Computed values

trigonal CdHgZnSe3 (P3m1, #156)
functional: Stillinger-Weber (force field)
Hill shear modulus: 25.53 GPa
VRH-averaged elastic modulus E: 66.69 GPa
stiffness matrix element C11: 100.7 GPa
stiffness matrix element C12: 42.28 GPa
stiffness matrix element C13: 35.83 GPa
stiffness matrix element C33: 89.10 GPa

monoclinic HfV3O8 (C2/m, #12)
functional: PBE
computed band-gap energy: 0.00 eV

Sn6GeSi3 (Cm)
functional: SevenNet-0 (machine-learned potential)
Debye characteristic temperature from elastic data: 191.3 K

rhombohedral SnCSi6 (R3m, #160), +1.5% biaxial strain in the (0001) plane, other dimensions held
functional: GFN1-xTB (tight binding)
D(E) averaged from about 0.2 eV below to about 0.2 eV above E_F: 0.251 states/eV per atom
strain energy: 5.842 meV per atom
⟨σ_∥⟩ (tension positive): 3.111 GPa

YAlN2 (P3m1)
functional: PBE
computed lowest direct bandgap: 2.319 eV

SrAl2TiO6 (Imm2)
functional: rigid-ion Morse (force field)
remark: without LO-TO splitting
highest Γ-point phonon frequency: 882 cm⁻¹

cubic BaTaO3 (Pm-3m, #221)
functional: LDA
D(E) averaged from about 0.2 eV below to about 0.2 eV above E_F: 0.225 states/eV per atom

YBiTe2 (P3m1), +1.8% shear strain between [1-100] and [0001]
functional: PBE+D3(BJ)
strain energy: 0.725 meV per atom
stress in shear: 0.394 GPa

bcc Au
functional: PBEsol
cell volume per atom: 17.3 Å³ per atom
experimental value: Au (Fm-3m): volume 16.88 Å³/atom (293 K, diffraction)

TiNbMo2 (Fm-3m)
functional: MACE-MPA-0 (machine-learned potential)
cell volume per atom: 16.6 Å³ per atom

tetragonal Ba2ZrTiO6 (P4mm, #99), +1.5% biaxial strain in the (110) plane
functional: PBE
cell volume per atom: 14.5 Å³ per atom

VC (P-6m2), +1% biaxial strain in the (0001) plane
functional: WC
softest optical mode frequency at q = 0 (negative if unstable): 506.5 cm⁻¹

L12 Pt3Zn (Pm-3m, #221)
functional: LDA
cell volume per atom: 14.2 Å³ per atom
experimental value: volume 14.75 Å³/atom (diffraction)

trigonal Hg3Zn3SeTe5 (P3m1, #156), +1% biaxial strain in the (0001) plane
functional: r²SCAN
unit cell dimension a: 4.464 Å
unit-cell edge length c: 21.82 Å
volumetric mass density: 6.679 g/cm3
mean NN distance: 2.686 Å
distance from mercury to the closest atom in its first coordination shell: 2.671 Å
maximum first-shell bond length around mercury: 2.817 Å

Sn2Se3Te (P3m1)
functional: PBE+D3(BJ)
formation energy per atom: -0.15 eV per atom

rhombohedral CdHgSTe (R3m, #160)
functional: PET-OMAD-S (machine-learned potential)
softest optical mode frequency at q = 0 (negative if unstable): 19.78 cm⁻¹

tetragonal Zr2CN (P4/mmm, #123)
functional: PBE
stiffness matrix element C33: 505.9 GPa
stiffness matrix element C44: 160.2 GPa

B2 ZnY (Pm-3m, #221)
functional: MACE-MPA-0 (machine-learned potential)
speed of sound (longitudinal, polycrystalline): 4.191 km/s
polycrystalline shear wave velocity: 2.360 km/s
Debye characteristic temperature from elastic data: 275.4 K
experimental value: Debye temperature 306.8 K (single crystal, from elastic constants, single-crystal elastic constants)

monoclinic HfSi5N8 (Pm, #6), on the lattice of GeSi5N8
functional: PBE
computed lowest direct bandgap: 3.270 eV

trigonal Ru5Rh (P-3m1, #164), -2.4% biaxial strain in the (0001) plane
functional: PBE
cell volume per atom: 13.3 Å³ per atom

hcp Ru (P6_3/mmc, #194), at 2 GPa
functional: GFN1-xTB (tight binding)
cell volume per atom: 13.9 Å³ per atom
experimental value: Ru (P63/mmc) at ambient pressure: volume 13.57 Å³/atom (diffraction)

rhombohedral InTe (R3m, #160)
functional: PBE+D3(BJ)
Hill shear modulus: 13.52 GPa
VRH-averaged elastic modulus E: 34.08 GPa
stiffness matrix element C11: 51.45 GPa
stiffness matrix element C12: 16.27 GPa
stiffness matrix element C13: 12.76 GPa

rhombohedral AgGaOS (R3m, #160)
functional: LDA
computed band-gap energy: 0.00 eV

hexagonal-diamond Ge, +2.4% biaxial strain in the (0001) plane
functional: GFN1-xTB (tight binding)
cell volume per atom: 25.2 Å³ per atom
experimental value: unstrained Ge (Fd-3m): volume 22.63 Å³/atom (diffraction)